Computed values

Q: What does GGA-PBE give for the point defect N(O) (next to 2 Ru and 1 Ti) in orthorhombic TiRuO4 in Cmmm, orthorhombic (25% N doping)?
A: The density of states within about 0.4 eV of the Fermi energy is 0.264 states/eV per atom.

Q: What does MACE-MPA-0 (machine-learned potential) give for hexagonal KCoNiIn9 in P-6m2, hexagonal?
A: The bulk elastic modulus is 40 GPa.

Task: estimate the HSE06@PBE result for the wurtzite GaP (11-20) surface in P63mc, hexagonal (d_slab = 3.8 Å).
Answer: EA 3.54 eV
In the lab, GaP (F-43m) shows an electron affinity of 3.8 eV.

Task: estimate the HSEsol result for monoclinic ordered Mg0.5Cd0.25Zn0.25O in C2/m, monoclinic.
Answer: calculated largest eigenvalue gap in the neighborhood of the Fermi level 3.428 eV and calculated energy gap between occupied and unoccupied states 3.428 eV